Simulation summary

| Compound | Space group | System | Theory | Cell volume per atom [A^3/atom] | measured |
|---|---|---|---|---|---|
| Sc2Zr6In | P3m1 | - | DFT-r2SCAN | 23.2 | - |
| goethite (iron oxyhydroxide) | - | - | r2SCAN+U+rVV10 | 8.6 | volume = 8.55 Å³/atom (298 K, diffraction) |
| VW4C4N | P3m1 | - | DFT-r2SCAN | 10.1 | - |
| Tl2SnS3 | Cmc21 | - | DFT-r2SCAN | 28.9 | Tl2SnS3 (C2/m): volume = 27.15 Å³/atom (diffraction) |
| Cs5GdS4 | R3 | - | DFT-PBE | 52.9 | - |
| LuOs2B2 | Fdd2 | without spin polarization | DFT-r2SCAN | 14.1 | - |
| K3V5O14 | P31m | - | r2SCAN+rVV10 | 14.3 | volume = 14.72 Å³/atom (100 K, diffraction) |
| rubidium copper trichloride (RbCuCl3) | I4/mcm | - | r2SCAN+rVV10 | 23.6 | RbCuCl3 (Pbcn): volume = 25.63 Å³/atom (diffraction) |